1. CdMg2O3 [Immm], +1.5% biaxial strain in the (001) plane: PBEsol m_e* 0.25 m_0
2. MoVC2 [P4/mmm], on the lattice of VNbC2: PBEsol elastic modulus C13 125.8 GPa, elastic modulus C33 588.4 GPa, elastic modulus C44 152.3 GPa, ν_H 0.231, longitudinal wave speed c_L in a polycrystal 8.547 km/s, polycrystalline transverse sound velocity 5.058 km/s
3. TaYO4 [Cmmm]: PBE reciprocal of the direction-averaged inverse hole effective mass 2.426 m_0, VRH shear modulus G 78.52 GPa, modulus of elasticity (Hill average) 204.4 GPa, ν_H 0.302, longitudinal wave speed c_L in a polycrystal 6.364 km/s [lab value: TaYO4 (P2/c): Young's modulus 182 GPa (film, nanoindentation)]
4. L12 PtCo3: PBEsol (remark: without LO-TO splitting) top zone-centre optical mode 222 cm-1
5. CuPt-ordered AlGaAs2, +1.2% uniaxial strain along [0001]: PET-OMAD-S (machine-learned potential) frequency of the lowest Γ-point optical mode (negative values denote imaginary frequencies) 62.30 cm-1
6. V2SnNiO8 [C2/m]: PBE volume per atom 13 Å^3/atom
7. IrRuCr6N2 [P4/mmm], +3% biaxial strain in the (001) plane: PBE lattice strain Δd/d_0 of the (001) planes -1.635 %
8. Na2HgGeO4 [Pmm2], at 1.5 GPa: PBEsol distance from Na to its farthest first-shell neighbor 2.378 Å, change in cell volume -1.381 %
9. Sc2Ge2Te5 [P-3m1]: HSE06 calculated energy gap 1.0 eV
10. SnHf2O6 [Immm]: r2SCAN (remark: doubtful: it includes the strain energy of another functional's geometry) E_f -3.0 eV/atom
11. CdLu2S4 [Fd-3m], +1.6% biaxial strain in the (001) plane, other dimensions held: r2SCAN E(ε) − E(0) 5.150 meV per atom, avg. in-plane stress (+ = tension) 2.346 GPa
12. AlGaO3 [R3]: SevenNet-0+D3(BJ) (machine-learned potential) ΔE relative to the R32 configuration -1.284 meV per atom
13. ZrSnSe4, sheet, +1.2% biaxial strain in its plane: PBEsol average nearest-neighbor distance 2.689 Å, distance between the outermost atomic planes 3.151 Å, shortest Sn–neighbor distance in the first coordination shell 2.699 Å, distance from Sn to its farthest first-shell neighbor 2.790 Å
14. Ca2HfZrO6 [P4/mmm]: r2SCAN calculated energy gap 4.0 eV
15. NbTa2N3 [P-6], +2% biaxial strain in the (10-10) plane: PBE volume per atom 12 Å^3/atom
16. B2 MgAg [Pm-3m]: PBEsol volume per atom 18 Å^3/atom [lab value: volume 16.85 Å³/atom (diffraction)]
17. NiCoSi4 [R-3m], +1.5% uniaxial strain along [0001], other dimensions held: PBE mean density of states in a window of roughly ±0.2 eV centred on E_F 0.186 states/eV per atom
18. 10H-ZnS [P6_3mc]: MACE-MPA-0 (machine-learned potential) volume per atom 20 Å^3/atom [lab value: volume 19.76 Å³/atom (10-layer polytype, diffraction)]
19. cubic perovskite ZrPbO3: MACE-MPA-0+D3(BJ) (machine-learned potential) incompressibility 167 GPa [lab value: ZrPbO3 (orthorhombic perovskite, Pbam): bulk modulus 154 GPa]
20. In2CoBa2O6 [Cm]: PBE+U net magnetic moment μ 0.2 μB per atom
21. SnSi4CGe4 [Cm], +1.6% biaxial strain in the (001) plane: LDA mean density of states in a window of roughly ±0.2 eV centred on E_F 0.082 states/eV per atom
22. BiYTe2 [P3m1], +5.4% shear strain between [1-100] and [0001]: LDA (remark: doubtful) mean density of states in a window of roughly ±0.4 eV centred on E_F 0.511 states/eV per atom
23. GaB5N4P2 [Amm2]: PBE+D3(BJ) cell length a 6.556 Å, b-axis lattice constant 2.820 Å, lattice constant c 15.11 Å, density 2.874 g/cm3, average nearest-neighbor distance 1.571 Å, shortest P–neighbor distance in the first coordination shell 1.725 Å
24. ScInGa2O6 [P3m1], at 4 GPa: PBEsol (remark: without LO-TO splitting) top zone-centre optical mode 732 cm-1
25. ScLi6Pb [R-3m], on the lattice of NaLi6Sc: PBE mean density of states in a window of roughly ±0.2 eV centred on E_F 0.870 states/eV per atom
26. RuBiO3 [Pm-3m]: PET-OMat-S (machine-learned potential) volume per atom 13 Å^3/atom
27. face-centered cubic Ir: PBE incompressibility 347 GPa [lab value: bulk modulus 370.37 GPa (cubic, 298 K)]
28. MoNbS3Se [P3m1], +2.4% biaxial strain in the (0001) plane: PBE+D3(BJ) volume per atom 19 Å^3/atom
29. FeHfSr2O6 [Fm-3m], +1.6% biaxial strain in the (001) plane, other dimensions held: PBEsol net magnetic moment μ 0.2 μB per atom
30. Zn2MgNi [P4/mmm]: PET-OMat-S (machine-learned potential) frequency of the lowest Γ-point optical mode (negative values denote imaginary frequencies) 130.8 cm-1
31. SbNbN2Cl2 [R3m], +2.25% shear strain between [1-100] and [0001]: r²SCAN+rVV10 E(ε) − E(0) 0.349 meV per atom, shear component of the stress tensor 0.301 GPa
32. CuZnS2 [P-4m2]: LDA E_f -0.6 eV/atom